Relaxed structures from a DFT study of K on B's site in BP (F-43m)

They can include metastable forms and reference structures, such as a clean host or a free molecule. Learned potentials proposed many of the starting structures, and made any amorphous part.

A periodic cell (B63KP64, charge +3, atomic moments summing to 0.6 μB), relaxed in r2SCAN:
128
Lattice="-9.0723 0 9.0723 0 9.0723 9.0723 -9.0723 9.0723 0" pbc="T T T"
B -2.306 2.31 0.028
B -4.538 4.537 0.025
B -6.769 6.773 0.018
B -2.301 0.025 2.301
B -4.538 2.271 2.273
B -0.025 2.307 2.302
B -6.801 4.535 2.272
B -2.272 4.538 2.273
B -9.056 6.776 2.301
B -4.536 6.799 2.272
B -6.772 9.053 2.3
P -3.402 3.402 3.403
P -5.67 5.67 3.403
P -7.943 7.944 3.422
P -10.203 10.204 3.422
B -4.534 0.026 4.535
B -6.8 2.27 4.536
B -2.271 2.27 4.54
B -9.048 4.538 4.533
B -4.536 4.534 4.536
B -0.024 4.534 4.537
B -11.336 6.802 4.55
B -6.801 6.8 4.537
B -2.272 6.799 4.537
B -4.538 9.049 4.535
B -9.072 9.072 4.548
B -6.804 11.336 4.545
P -5.669 3.403 5.67
P -7.937 5.676 5.674
P -3.403 5.669 5.67
P -10.205 7.94 5.68
P -5.674 7.937 5.673
P -12.468 10.208 5.676
P -7.938 10.207 5.68
P -10.208 12.47 5.676
B -6.77 0.021 6.77
B -9.049 2.309 6.769
B -4.534 2.27 6.801
B -11.337 4.547 6.806
B -6.799 4.538 6.8
B -2.271 4.534 6.802
B -13.592 6.802 6.807
B -9.069 6.806 6.806
B -4.536 6.8 6.801
B -0.015 6.773 6.769
B -11.337 9.073 6.808
B -6.805 9.068 6.806
B -2.304 9.053 6.769
B -9.073 11.338 6.808
B -4.545 11.336 6.804
B -6.802 13.594 6.803
P -7.943 3.425 7.942
P -10.206 5.682 7.938
P -5.674 5.676 7.936
P -12.464 7.94 7.94
P -7.939 7.941 7.941
P -3.422 7.944 7.943
P -14.724 10.203 7.942
P -10.204 10.206 7.942
P -5.68 10.207 7.938
P -12.469 12.47 7.937
P -7.938 12.467 7.939
P -10.201 14.726 7.943
B -6.772 2.306 9.049
B -4.534 4.536 9.048
B -9.072 4.551 9.073
B -11.338 6.806 9.076
B -6.805 6.806 9.07
B -2.301 6.776 9.055
B -13.597 9.072 9.073
B -9.072 9.071 9.074
B -4.548 9.073 9.073
B -11.338 11.338 9.072
B -6.806 11.338 9.074
B -9.072 13.598 9.073
P -10.203 3.426 10.203
P -12.47 5.676 10.208
P -7.938 5.681 10.207
P -14.723 7.944 10.201
P -10.205 7.941 10.206
P -5.679 7.941 10.205
P -12.465 10.207 10.207
P -7.94 10.207 10.205
P -3.422 10.204 10.203
P -14.707 12.508 10.221
P -10.206 12.467 10.207
P -5.676 12.471 10.208
P -12.51 14.706 10.223
P -7.943 14.725 10.201
P -16.672 10.557 10.548
P -10.558 16.67 10.557
B -6.806 4.546 11.338
B -9.075 6.805 11.34
B -4.55 6.803 11.338
B -11.339 9.069 11.34
B -6.806 9.073 11.338
B -13.599 11.336 11.341
B -9.07 11.339 11.339
B -11.34 13.596 11.342
P -10.209 5.676 12.47
P -12.471 7.937 12.471
P -7.939 7.94 12.464
P -14.71 10.208 12.507
P -10.207 10.207 12.465
P -5.676 10.209 12.469
P -16.997 12.508 12.51
P -12.475 12.471 12.475
P -7.936 12.471 12.47
P -14.744 14.741 12.472
P -10.219 14.706 12.51
P -12.509 16.987 12.511
B -6.806 6.802 13.592
B -9.072 9.072 13.597
B -11.34 11.336 13.599
B -13.608 13.609 13.609
P -10.201 7.944 14.723
P -12.509 10.207 14.707
P -7.943 10.203 14.724
P -14.742 12.47 14.742
P -10.216 12.51 14.705
P -16.995 14.704 14.704
P -12.471 14.742 14.745
P -14.704 16.987 14.705
P -16.644 16.65 16.646
P -10.568 10.577 16.656
P -12.511 12.51 17
P -14.705 14.704 16.996
K -9.072 9.05 18.105

A periodic cell (B63KP64, charge -2), relaxed in r2SCAN:
128
Lattice="-9.0723 0 9.0723 0 9.0723 9.0723 -9.0723 9.0723 0" pbc="T T T"
K -9.072 9.06 0.781
B -2.334 0.007 2.333
B -0.007 2.334 2.332
B -9.066 6.736 2.336
B -6.737 9.065 2.335
P -3.4 3.401 3.4
P -5.671 5.671 3.4
P -7.937 7.935 3.412
P -10.208 10.207 3.41
B -2.269 2.27 4.54
B -4.536 4.536 4.535
B -6.802 6.803 4.542
B -9.072 9.073 4.547
B -11.347 6.799 4.557
B -6.799 11.347 4.556
P -5.671 3.401 5.671
P -7.94 5.664 5.672
P -3.401 5.671 5.671
P -10.21 7.935 5.679
P -5.663 7.94 5.672
P -12.48 10.204 5.671
P -7.935 10.21 5.679
P -10.204 12.481 5.671
B -11.342 4.53 6.811
B -6.806 4.54 6.807
B -13.616 6.805 6.811
B -9.071 6.803 6.808
B -4.539 6.806 6.807
B -11.343 9.074 6.808
B -6.802 9.071 6.808
B -13.606 11.338 6.807
B -9.074 11.344 6.808
B -11.338 13.607 6.808
P -7.945 3.394 7.926
P -10.205 5.666 7.942
P -5.665 5.665 7.942
P -12.479 7.939 7.942
P -7.937 7.937 7.94
P -3.394 7.945 7.927
P -14.751 10.199 7.927
P -10.208 10.209 7.94
P -5.666 10.206 7.941
P -12.48 12.48 7.942
P -7.939 12.479 7.942
P -10.199 14.751 7.928
B -6.756 2.318 9.028
B -2.317 6.758 9.028
B -9.067 4.532 9.074
B -4.537 4.537 9.07
B -11.341 6.804 9.074
B -6.804 6.805 9.071
B -13.613 9.078 9.074
B -9.073 9.073 9.075
B -4.532 9.068 9.074
B -11.342 11.343 9.071
B -6.804 11.341 9.074
B -9.078 13.614 9.074
P -10.204 3.392 10.2
P -12.476 5.668 10.208
P -7.936 5.673 10.207
P -14.752 7.94 10.201
P -10.208 7.937 10.21
P -5.673 7.936 10.208
P -12.472 10.209 10.208
P -7.937 10.208 10.21
P -3.393 10.204 10.201
P -14.72 12.499 10.188
P -10.209 12.472 10.208
P -5.668 12.476 10.208
P -12.498 14.72 10.188
P -7.941 14.751 10.202
P -16.471 10.744 10.71
P -10.747 16.468 10.714
B -11.334 4.535 11.338
B -6.802 4.552 11.342
B -13.61 6.811 11.338
B -9.072 6.805 11.341
B -4.552 6.802 11.342
B -11.341 9.074 11.342
B -6.804 9.072 11.341
B -13.595 11.345 11.342
B -9.074 11.341 11.342
B -4.534 11.335 11.338
B -11.344 13.595 11.342
B -6.81 13.611 11.338
P -10.202 5.667 12.48
P -12.477 7.942 12.481
P -7.937 7.937 12.478
P -14.703 10.203 12.513
P -10.207 10.207 12.478
P -5.667 10.202 12.48
P -17.014 12.512 12.511
P -12.47 12.47 12.475
P -7.942 12.476 12.481
P -14.748 14.748 12.475
P -10.204 14.702 12.514
P -12.513 17.014 12.512
B -11.338 6.807 13.604
B -13.59 9.079 13.63
B -9.072 9.073 13.609
B -11.341 11.342 13.614
B -6.807 11.338 13.604
B -18.137 13.627 13.628
B -13.609 13.61 13.611
B -9.079 13.59 13.631
B -15.877 15.878 13.615
B -13.626 18.137 13.629
P -10.206 7.938 14.744
P -12.477 10.198 14.739
P -7.938 10.206 14.745
P -10.198 12.476 14.74
P -17.021 14.74 14.74
P -14.741 17.021 14.741
P -14.741 12.477 14.756
P -12.477 14.741 14.757
B -11.359 9.089 15.847
B -9.089 11.359 15.848
B -18.128 15.859 15.848
B -15.859 18.128 15.849
B -13.602 11.342 15.883
B -15.876 13.616 15.883
P -10.281 10.279 16.9
P -16.934 16.933 16.898
P -12.481 12.48 17.028
P -14.736 14.736 17.03
B -11.35 11.35 18.115
B -13.608 13.609 18.139
B -15.867 15.867 18.116

A periodic cell (B63KP64), relaxed in r2SCAN with forces of up to 0.21 eV/Å left:
128
Lattice="-9.0723 0 9.0723 0 9.0723 9.0723 -9.0723 9.0723 0" pbc="T T T"
B -4.535 4.536 0.01
K -9.107 9.104 0.764
B -4.532 2.262 2.271
B -6.81 4.541 2.271
B -2.261 4.53 2.271
B -4.54 6.809 2.271
P -3.399 3.398 3.402
P -5.672 5.671 3.402
P -7.949 7.947 3.416
P -10.198 10.195 3.42
B -6.803 2.269 4.533
B -4.536 4.536 4.537
B -6.805 6.806 4.537
B -2.269 6.802 4.532
B -11.34 11.34 4.54
B -9.068 4.519 4.564
B -11.35 6.796 4.573
B -13.629 9.074 4.567
B -9.072 9.072 4.561
B -4.519 9.068 4.564
B -6.795 11.351 4.574
B -9.074 13.629 4.567
P -5.67 3.401 5.671
P -7.94 5.671 5.677
P -3.402 5.669 5.67
P -10.209 7.934 5.691
P -5.671 7.938 5.676
P -12.474 10.204 5.678
P -7.935 10.208 5.691
P -10.205 12.474 5.678
B -9.065 2.287 6.777
B -11.338 4.527 6.825
B -6.802 4.541 6.805
B -13.618 6.807 6.825
B -9.07 6.803 6.817
B -4.543 6.801 6.804
B -11.342 9.074 6.817
B -6.803 9.07 6.817
B -2.289 9.062 6.775
B -13.606 11.341 6.808
B -9.074 11.343 6.817
B -4.527 11.338 6.825
B -11.342 13.605 6.807
B -6.807 13.619 6.825
P -7.938 3.408 7.934
P -5.671 5.669 7.944
P -7.937 7.936 7.949
P -3.412 7.937 7.932
P -14.736 10.202 7.935
P -10.208 10.208 7.949
P -12.474 12.473 7.944
P -10.203 14.735 7.934
P -10.204 5.668 7.951
P -12.475 7.939 7.951
P -5.668 10.203 7.95
P -7.939 12.475 7.951
B -6.739 2.333 9.028
B -2.334 6.739 9.025
B -9.063 4.538 9.081
B -4.537 4.537 9.065
B -11.339 6.805 9.083
B -6.803 6.804 9.081
B -13.607 9.081 9.081
B -9.073 9.073 9.081
B -4.538 9.063 9.08
B -11.342 11.342 9.082
B -6.805 11.339 9.082
B -9.081 13.607 9.081
P -10.189 3.396 10.209
P -12.473 5.669 10.215
P -7.935 5.674 10.218
P -14.745 7.95 10.208
P -10.206 7.938 10.216
P -5.675 7.934 10.218
P -12.47 10.208 10.219
P -7.938 10.206 10.216
P -3.399 10.189 10.21
P -14.703 12.514 10.217
P -10.209 12.47 10.218
P -5.67 12.473 10.214
P -12.513 14.704 10.215
P -7.951 14.745 10.207
P -16.508 10.702 10.635
P -10.699 16.515 10.625
B -9.072 6.805 11.349
B -11.339 9.073 11.349
B -6.805 9.072 11.349
B -9.073 11.34 11.349
B -15.811 9.087 11.404
B -13.589 11.346 11.361
B -18.122 11.41 11.413
B -15.871 13.629 11.362
B -11.345 13.591 11.359
B -9.09 15.812 11.402
B -13.627 15.872 11.36
B -11.411 18.122 11.411
P -10.204 5.667 12.482
P -12.476 7.939 12.481
P -7.938 7.937 12.483
P -14.696 10.214 12.536
P -10.206 10.205 12.483
P -5.668 10.203 12.482
P -17.003 12.525 12.541
P -12.467 12.469 12.498
P -7.939 12.476 12.481
P -14.748 14.749 12.498
P -10.213 14.697 12.536
P -12.524 17.003 12.54
B -9.072 9.072 13.613
B -11.335 11.336 13.625
B -13.608 13.609 13.629
B -15.882 15.882 13.628
P -10.209 7.931 14.736
P -12.48 10.199 14.747
P -7.932 10.208 14.738
P -10.198 12.479 14.748
P -14.737 12.48 14.777
P -17.02 14.74 14.752
P -12.479 14.737 14.776
P -14.741 17.019 14.752
B -9.074 6.789 15.856
B -6.79 9.073 15.858
P -10.3 10.294 16.853
P -16.944 16.941 16.889
P -12.475 12.475 17.04
P -14.741 14.741 17.039
B -11.334 11.332 18.139
B -15.883 15.882 18.138

A periodic cell (B63KP64, charge +2, atomic moments summing to 1.2 μB), relaxed in r2SCAN with forces of up to 0.14 eV/Å left:
128
Lattice="-9.0723 0 9.0723 0 9.0723 9.0723 -9.0723 9.0723 0" pbc="T T T"
B -2.282 2.281 0.017
B -4.538 4.536 0.023
B -6.789 6.79 0.015
K -9.079 9.117 0.465
B -4.535 2.266 2.28
B -6.806 4.537 2.279
B -2.267 4.535 2.28
B -4.537 6.806 2.279
P -3.402 3.402 3.408
P -5.673 5.672 3.407
P -7.953 7.952 3.422
P -10.194 10.193 3.426
B -6.8 2.273 4.539
B -4.537 4.538 4.541
B -6.806 6.805 4.538
B -2.274 6.799 4.539
B -11.342 11.341 4.54
B -4.546 0.015 4.56
B -9.057 4.529 4.557
B -11.347 6.798 4.577
B -9.073 9.071 4.565
B -4.528 9.057 4.562
B -6.8 11.345 4.579
B -9.087 13.619 4.563
P -5.668 3.405 5.674
P -7.938 5.676 5.681
P -3.405 5.669 5.676
P -10.208 7.936 5.697
P -5.677 7.937 5.682
P -12.471 10.207 5.682
P -7.939 10.206 5.698
P -10.207 12.468 5.681
B -6.777 0.024 6.783
B -9.044 2.298 6.779
B -11.338 4.534 6.829
B -6.799 4.543 6.806
B -13.609 6.807 6.827
B -9.07 6.803 6.82
B -4.544 6.798 6.807
B -0.026 6.77 6.777
B -2.3 9.044 6.779
B -11.342 9.075 6.819
B -6.805 9.069 6.822
B -13.603 11.347 6.807
B -9.077 11.34 6.822
B -4.536 11.336 6.831
B -11.347 13.601 6.806
B -6.809 13.608 6.83
P -7.935 3.424 7.944
P -5.674 5.673 7.948
P -3.426 7.934 7.946
P -14.72 10.208 7.943
P -12.471 12.471 7.947
P -10.209 14.718 7.946
P -10.205 5.673 7.955
P -12.469 7.939 7.954
P -7.939 7.937 7.954
P -10.206 10.203 7.954
P -5.676 10.203 7.956
P -7.941 12.467 7.956
B -6.749 2.322 9.035
B -2.324 6.747 9.04
B -9.067 4.542 9.085
B -4.535 4.537 9.061
B -11.339 6.804 9.088
B -6.805 6.804 9.086
B -13.601 9.077 9.084
B -9.073 9.071 9.087
B -4.543 9.066 9.086
B -11.341 11.339 9.084
B -6.806 11.338 9.09
B -9.079 13.599 9.086
P -10.194 3.41 10.215
P -12.473 5.671 10.219
P -7.938 5.677 10.221
P -14.734 7.949 10.213
P -10.206 7.937 10.22
P -5.678 7.936 10.222
P -12.467 10.206 10.22
P -7.939 10.203 10.22
P -3.412 10.193 10.215
P -14.703 12.514 10.24
P -10.208 12.463 10.221
P -5.671 12.472 10.218
P -12.52 14.697 10.242
P -7.95 14.732 10.213
P -16.556 10.661 10.609
P -10.648 16.57 10.595
B -9.073 6.805 11.354
B -15.822 9.078 11.397
B -11.338 9.071 11.354
B -6.805 9.072 11.355
B -13.587 11.34 11.364
B -9.071 11.337 11.354
B -18.137 11.396 11.401
B -15.876 13.63 11.366
B -11.344 13.585 11.364
B -9.08 15.828 11.392
B -13.629 15.874 11.366
B -11.389 18.137 11.394
P -10.207 5.67 12.485
P -12.474 7.938 12.484
P -7.94 7.938 12.486
P -14.698 10.219 12.541
P -10.204 10.203 12.485
P -5.671 10.206 12.485
P -16.999 12.52 12.542
P -12.47 12.466 12.505
P -7.938 12.474 12.483
P -14.749 14.747 12.505
P -10.225 14.7 12.537
P -12.519 16.995 12.54
B -9.072 9.072 13.617
B -11.332 11.332 13.627
B -13.609 13.606 13.632
B -15.882 15.884 13.628
P -10.21 7.933 14.735
P -12.497 10.207 14.74
P -7.933 10.209 14.736
P -10.208 12.497 14.739
P -17.01 14.721 14.74
P -14.723 17.011 14.742
P -14.739 12.477 14.776
P -12.479 14.736 14.774
P -10.425 10.424 16.759
P -16.809 16.802 16.775
P -12.492 12.492 17.033
P -14.725 14.726 17.03

A periodic cell (B63KP64, charge -1, atomic moments summing to 0.6 μB), relaxed in r2SCAN with forces of up to 0.12 eV/Å left:
128
Lattice="-9.0723 0 9.0723 0 9.0723 9.0723 -9.0723 9.0723 0" pbc="T T T"
B -4.536 4.536 -0.001
K -9.075 9.088 0.758
P -3.4 3.399 3.4
P -5.672 5.671 3.4
P -7.942 7.942 3.413
P -10.202 10.202 3.413
B -2.268 2.269 4.538
B -4.536 4.536 4.535
B -6.804 6.804 4.537
B -9.074 4.518 4.558
B -11.348 6.798 4.56
B -13.627 9.069 4.559
B -9.072 9.072 4.552
B -4.518 9.074 4.559
B -6.796 11.349 4.562
B -9.069 13.628 4.559
P -5.671 3.4 5.669
P -7.94 5.667 5.672
P -3.401 5.671 5.669
P -10.209 7.934 5.682
P -5.668 7.939 5.672
P -12.477 10.203 5.672
P -7.934 10.209 5.683
P -10.204 12.477 5.673
B -11.341 4.529 6.815
B -6.805 4.54 6.804
B -13.617 6.805 6.815
B -9.071 6.802 6.811
B -4.541 6.804 6.804
B -11.342 9.073 6.811
B -6.802 9.07 6.811
B -13.607 11.339 6.805
B -9.074 11.342 6.811
B -4.529 11.341 6.815
B -11.34 13.606 6.805
B -6.805 13.618 6.816
P -7.944 3.401 7.928
P -10.206 5.666 7.944
P -5.669 5.668 7.94
P -12.477 7.938 7.944
P -7.937 7.936 7.942
P -3.403 7.943 7.927
P -14.744 10.199 7.929
P -10.208 10.207 7.942
P -5.667 10.205 7.943
P -12.476 12.475 7.939
P -7.938 12.476 7.944
P -10.2 14.743 7.928
B -6.747 2.326 9.026
B -2.324 6.749 9.024
B -9.066 4.535 9.076
B -4.536 4.537 9.063
B -11.34 6.804 9.077
B -6.803 6.803 9.074
B -13.61 9.079 9.075
B -9.072 9.072 9.076
B -4.535 9.066 9.075
B -11.342 11.342 9.074
B -6.805 11.34 9.076
B -9.079 13.609 9.075
P -10.199 3.395 10.202
P -12.476 5.669 10.209
P -7.936 5.673 10.211
P -14.749 7.945 10.202
P -10.207 7.937 10.211
P -5.673 7.935 10.21
P -12.47 10.207 10.211
P -7.938 10.206 10.211
P -3.396 10.199 10.202
P -14.71 12.507 10.197
P -10.208 12.47 10.21
P -5.67 12.475 10.209
P -12.506 14.711 10.195
P -7.945 14.747 10.201
P -16.493 10.722 10.67
P -10.71 16.505 10.657
B -11.335 4.533 11.339
B -6.8 4.554 11.349
B -13.612 6.81 11.339
B -9.072 6.805 11.344
B -4.551 6.801 11.348
B -11.34 9.073 11.344
B -6.805 9.071 11.344
B -13.591 11.345 11.348
B -9.073 11.34 11.344
B -4.534 11.335 11.339
B -11.343 13.594 11.347
B -6.81 13.612 11.34
B -15.81 9.077 11.405
B -18.139 11.408 11.406
B -9.077 15.812 11.402
B -11.406 18.139 11.403
P -10.203 5.667 12.479
P -12.476 7.939 12.479
P -7.938 7.937 12.479
P -14.698 10.207 12.525
P -10.206 10.205 12.479
P -5.668 10.202 12.479
P -17.01 12.519 12.525
P -12.469 12.471 12.483
P -7.94 12.475 12.479
P -14.746 14.748 12.484
P -10.206 14.7 12.522
P -12.517 17.011 12.523
B -11.339 6.806 13.604
B -9.072 9.072 13.611
B -11.338 11.339 13.617
B -6.806 11.338 13.604
B -13.608 13.61 13.617
B -15.879 15.88 13.619
P -10.208 7.936 14.741
P -12.479 10.198 14.742
P -7.936 10.207 14.742
P -10.199 12.478 14.742
P -17.021 14.74 14.744
P -14.74 17.021 14.744
P -14.739 12.479 14.764
P -12.478 14.739 14.763
B -9.063 6.787 15.849
B -11.361 9.079 15.846
B -9.08 11.36 15.847
B -6.788 9.062 15.85
P -10.29 10.287 16.882
P -16.936 16.933 16.892
P -12.48 12.48 17.033
P -14.738 14.738 17.034
B -11.346 11.346 18.122
B -15.872 15.872 18.123

A periodic cell (B63KP64, charge +1, atomic moments summing to 0.6 μB), relaxed in r2SCAN:
128
Lattice="-9.0723 0 9.0723 0 9.0723 9.0723 -9.0723 9.0723 0" pbc="T T T"
B -2.265 2.264 0.008
B -4.536 4.536 0.019
B -6.807 6.807 0.009
K -9.055 9.06 0.676
B -4.532 2.263 2.277
B -6.809 4.54 2.278
B -2.264 4.532 2.277
B -4.54 6.809 2.277
P -3.4 3.4 3.406
P -5.673 5.673 3.406
P -7.949 7.951 3.423
P -10.192 10.194 3.421
B -6.801 2.272 4.536
B -4.536 4.537 4.54
B -6.806 6.806 4.541
B -2.272 6.801 4.536
B -11.338 11.338 4.539
B -9.062 4.52 4.569
B -11.349 6.796 4.58
B -13.625 9.083 4.567
B -9.072 9.072 4.566
B -4.52 9.063 4.568
B -6.795 11.349 4.579
B -9.082 13.626 4.567
P -5.669 3.404 5.674
P -7.94 5.675 5.683
P -3.404 5.669 5.674
P -10.208 7.937 5.698
P -5.675 7.94 5.682
P -12.47 10.205 5.681
P -7.936 10.209 5.697
P -10.205 12.47 5.681
B -6.779 0.018 6.777
B -9.055 2.291 6.781
B -11.335 4.531 6.831
B -6.8 4.543 6.808
B -13.614 6.81 6.83
B -9.07 6.804 6.823
B -4.544 6.8 6.807
B -0.018 6.78 6.779
B -11.341 9.075 6.823
B -6.804 9.071 6.822
B -2.291 9.056 6.781
B -13.603 11.345 6.807
B -9.074 11.341 6.822
B -4.531 11.336 6.83
B -11.345 13.603 6.807
B -6.809 13.614 6.83
P -7.937 3.417 7.941
P -5.673 5.673 7.947
P -3.418 7.937 7.94
P -14.727 10.206 7.941
P -12.473 12.473 7.948
P -10.207 14.727 7.941
P -10.204 5.673 7.957
P -12.473 7.941 7.957
P -7.939 7.939 7.955
P -10.206 10.206 7.955
P -5.673 10.205 7.957
P -7.941 12.473 7.956
B -6.739 2.333 9.037
B -2.334 6.739 9.036
B -9.065 4.54 9.086
B -4.538 4.537 9.065
B -11.34 6.806 9.089
B -6.805 6.804 9.085
B -13.604 9.081 9.087
B -9.072 9.072 9.089
B -4.541 9.065 9.086
B -11.341 11.341 9.085
B -6.806 11.34 9.089
B -9.08 13.604 9.087
P -10.192 3.402 10.214
P -12.474 5.671 10.218
P -7.936 5.677 10.222
P -10.206 7.939 10.221
P -5.677 7.936 10.222
P -14.742 7.954 10.214
P -12.467 10.209 10.223
P -7.939 10.206 10.221
P -3.402 10.191 10.214
P -14.699 12.518 10.23
P -10.21 12.468 10.222
P -5.671 12.474 10.218
P -12.518 14.7 10.231
P -7.954 14.743 10.214
P -16.535 10.684 10.623
P -10.682 16.536 10.62
B -9.072 6.806 11.354
B -15.815 9.091 11.409
B -11.339 9.073 11.354
B -6.806 9.072 11.354
B -13.587 11.344 11.367
B -9.073 11.34 11.354
B -18.13 11.4 11.406
B -15.874 13.629 11.365
B -11.343 13.587 11.367
B -9.09 15.816 11.41
B -13.63 15.874 11.366
B -11.4 18.13 11.407
P -10.206 5.67 12.483
P -12.476 7.94 12.484
P -7.94 7.94 12.486
P -14.695 10.218 12.545
P -10.206 10.206 12.486
P -5.67 10.206 12.483
P -17 12.521 12.544
P -12.469 12.468 12.505
P -7.94 12.475 12.484
P -14.75 14.748 12.504
P -10.218 14.695 12.546
P -12.521 17 12.544
B -9.073 9.073 13.616
B -11.333 11.334 13.631
B -13.609 13.609 13.634
B -15.884 15.884 13.629
P -10.214 7.933 14.736
P -12.485 10.203 14.749
P -7.933 10.213 14.735
P -10.202 12.486 14.749
P -17.015 14.731 14.747
P -14.73 17.015 14.747
P -14.737 12.48 14.779
P -12.48 14.737 14.78
P -10.332 10.332 16.832
P -16.877 16.877 16.819
P -12.481 12.48 17.036
P -14.737 14.737 17.036

A periodic cell (B26KP27), relaxed in r2SCAN with forces of up to 0.14 eV/Å left:
54
Lattice="-6.8043 0 6.8043 0 6.8043 6.8043 -6.8043 6.8043 0" pbc="T T T"
K -6.381 6.473 0.456
B -2.261 0.041 2.22
P -3.379 3.44 3.326
P -5.671 5.725 3.326
P -7.895 7.943 3.303
B -2.228 2.296 4.447
B -4.495 0.102 4.466
B -9.046 4.559 4.519
B -4.523 4.582 4.459
B -6.785 6.84 4.486
P -5.655 3.452 5.592
P -7.909 5.703 5.616
P -3.395 5.71 5.602
P -10.153 7.983 5.598
P -5.649 7.966 5.619
P -7.926 10.222 5.612
B -4.485 2.337 6.66
B -2.278 4.544 6.686
B -11.271 4.529 6.752
B -6.775 4.571 6.758
B -9.038 6.846 6.755
B -4.522 6.828 6.763
B -6.791 9.096 6.758
P -7.91 3.422 7.867
P -10.171 5.714 7.879
P -5.655 5.704 7.894
P -7.914 7.969 7.899
P -3.374 7.966 7.87
P -5.662 10.236 7.875
P -10.216 10.228 7.981
P -12.022 8.425 8.206
P -8.345 12.128 8.181
B -6.789 2.316 9.023
B -9.039 4.57 9.015
B -6.783 6.834 9.038
B -4.516 9.104 9.012
B -4.557 4.591 9.073
B -11.245 6.868 9.075
B -9.03 9.083 9.074
B -6.82 11.309 9.069
P -5.651 7.987 10.149
P -7.926 5.704 10.161
P -10.142 7.952 10.227
P -12.495 10.24 10.196
P -7.9 10.2 10.217
P -10.205 12.515 10.202
B -6.826 4.547 11.276
B -9.028 6.844 11.317
B -11.314 9.104 11.325
B -6.789 9.082 11.311
P -12.064 12.144 12.004
P -7.91 7.966 12.405
P -10.154 10.207 12.461
B -9.022 9.075 13.539

A periodic cell (B63KP64), relaxed in r2SCAN:
128
Lattice="-9.0723 0 9.0723 0 9.0723 9.0723 -9.0723 9.0723 0" pbc="T T T"
B -4.521 4.514 0.017
K -8.727 8.646 0.444
B -2.323 0.044 2.324
B -4.543 2.269 2.281
B -0.019 2.324 2.324
B -6.811 4.546 2.277
B -2.265 4.537 2.279
B -4.536 6.806 2.279
B -6.749 9.078 2.332
P -3.404 3.407 3.41
P -5.673 5.679 3.41
P -7.956 7.944 3.423
P -10.207 10.212 3.42
B -6.804 2.271 4.542
B -4.537 4.54 4.547
B -6.809 6.806 4.546
B -2.267 6.808 4.548
B -13.608 9.084 4.55
B -11.341 11.345 4.55
B -9.068 4.51 4.573
B -11.345 6.784 4.573
B -9.082 9.072 4.558
B -4.519 9.076 4.573
B -6.811 11.335 4.555
B -9.086 13.61 4.567
P -5.671 3.408 5.679
P -7.939 5.671 5.684
P -3.403 5.68 5.682
P -10.21 7.934 5.691
P -5.671 7.944 5.685
P -12.467 10.21 5.684
P -7.941 10.208 5.689
P -10.21 12.479 5.69
B -6.751 0.059 6.751
B -11.338 4.523 6.825
B -6.805 4.539 6.816
B -13.601 6.79 6.824
B -9.073 6.8 6.821
B -4.541 6.804 6.82
B -11.34 9.069 6.82
B -6.809 9.069 6.82
B -9.078 11.337 6.821
B -4.532 11.332 6.823
B -13.596 11.351 6.808
B -11.34 13.617 6.82
B -6.806 13.595 6.818
P -7.947 3.406 7.936
P -3.41 7.953 7.945
P -14.724 10.22 7.936
P -10.207 5.666 7.953
P -5.671 5.671 7.953
P -12.472 7.936 7.95
P -7.941 7.938 7.953
P -10.207 10.205 7.953
P -5.674 10.207 7.952
P -12.469 12.482 7.954
P -7.941 12.47 7.952
P -10.2 14.751 7.959
B -6.755 2.323 9.029
B -9.071 4.532 9.087
B -15.821 6.759 9.063
B -11.339 6.801 9.087
B -6.808 6.8 9.086
B -2.316 6.777 9.066
B -13.602 9.076 9.078
B -9.074 9.068 9.089
B -4.544 9.069 9.09
B -11.34 11.338 9.084
B -6.809 11.336 9.089
B -13.601 13.611 9.079
B -9.079 13.602 9.085
P -10.213 3.401 10.213
P -12.473 5.669 10.219
P -7.942 5.671 10.219
P -14.734 7.946 10.209
P -10.208 7.937 10.222
P -5.678 7.936 10.22
P -12.469 10.209 10.22
P -7.941 10.205 10.222
P -3.413 10.219 10.208
P -14.727 12.49 10.216
P -10.211 12.469 10.222
P -5.675 12.477 10.217
P -12.509 14.703 10.232
P -7.96 14.746 10.209
P -16.592 10.652 10.599
P -10.664 16.645 10.618
B -9.075 6.8 11.354
B -11.34 9.07 11.354
B -6.808 9.068 11.354
B -13.604 11.329 11.355
B -9.073 11.337 11.355
B -15.892 13.606 11.355
B -11.347 13.585 11.368
B -9.113 15.812 11.426
B -13.632 15.862 11.357
P -10.208 5.671 12.492
P -12.476 7.946 12.492
P -7.942 7.937 12.484
P -14.713 10.193 12.523
P -10.209 10.207 12.489
P -5.675 10.206 12.483
P -17.037 12.5 12.521
P -12.48 12.458 12.495
P -7.94 12.478 12.484
P -14.756 14.729 12.487
P -10.213 14.681 12.545
P -12.513 16.985 12.525
B -9.07 9.072 13.618
B -11.34 11.33 13.633
B -13.614 13.599 13.625
B -15.888 15.863 13.611
P -7.948 10.225 14.743
P -17.025 14.713 14.737
P -14.718 16.99 14.722
P -10.212 7.954 14.755
P -12.474 10.193 14.763
P -14.747 12.462 14.76
P -10.201 12.469 14.76
P -12.477 14.728 14.768
B -9.08 6.783 15.846
B -11.345 9.094 15.888
B -9.092 11.348 15.883
P -16.626 16.703 16.612
P -10.241 10.248 16.987
P -12.474 12.469 17.034
P -14.708 14.692 17.03
B -11.346 11.347 18.139
